DFT results

## K3Cr2P3S12 (space group P21/c)
rev-vdW-DF2 results
remark: it relaxed far from the starting structure; in its own antiferromagnetic order
magnetic moment: 0.00 μB per atom

## pyrochlore La<sub>2</sub>Hf<sub>2</sub>O<sub>7</sub>
RPBE results
remark: the highest of several
LO phonon at Γ: 607 cm⁻¹

## Ni3(BO3)2 (space group Pnnm)
r2SCANh results
volume: 9.0 Å³ per atom
expt.: volume = 9.07 Å³/atom (diffraction)

## monoclinic LaVO<sub>4</sub>
vdW-DF-cx results
formation energy: -3.12 eV per atom

## zircon-type YAsO<sub>4</sub>
r2SCAN0 results
calculated band gap: 7.56 eV

## hexagonal BaMnO<sub>3</sub> (space group P6<sub>3</sub>mc)
DFT-LDA results
electronic permittivity: 6.84

## delafossite LaCuO<sub>2</sub>
r2SCAN+rVV10 results
cohesive energy: 6.02 eV per atom

## AgSbO3 (space group Fd-3m)
HSE06+D3 results
lattice constant a: 10.211 Å
expt.: a = 10.244 Å (298 K, diffraction)

## trigonal MnBr<sub>2</sub> (space group P-3m1)
r2SCAN+D3 results
remark: D3 may have made this false
volume: 26.6 Å³ per atom

## SrB6 (space group Pm-3m)
DFT-LDA results
volume: 10.1 Å³ per atom

## β-CdP2 (space group P43212)
HSE06+D3 results
static dielectric constant: 9.6

## trigonal Cs<sub>3</sub>Bi<sub>2</sub>Br<sub>9</sub>
BLYP results
volume: 46.4 Å³ per atom
expt.: volume = 38.79 Å³/atom (diffraction)

## rutile MgF2 (space group P42/mnm)
revPBE results
bulk modulus: 82 GPa
expt.: bulk modulus = 101 GPa (TiO2 type)

## D023 HfAl3 (space group I4/mmm)
r2SCAN+rVV10 results
lattice constant a: 3.968 Å
lattice constant c: 17.041 Å
expt.: a = 3.988, c = 17.14 Å (powder X-ray diffraction)

## seligmannite PbCuAsS<sub>3</sub>, geometry: r2SCAN
LC-ωPBE results
calculated least direct gap: 6.03 eV
expt.: band gap = 1.33 eV (295 K)

## hexagonal Li<sub>3</sub>N (space group P6/mmm)
PET-OMATPES (a learned potential that was trained on r2SCAN), at its own relaxed structure and not DFT's results
volume: 10.9 Å³ per atom
expt.: volume = 11.36 Å³/atom (diffraction)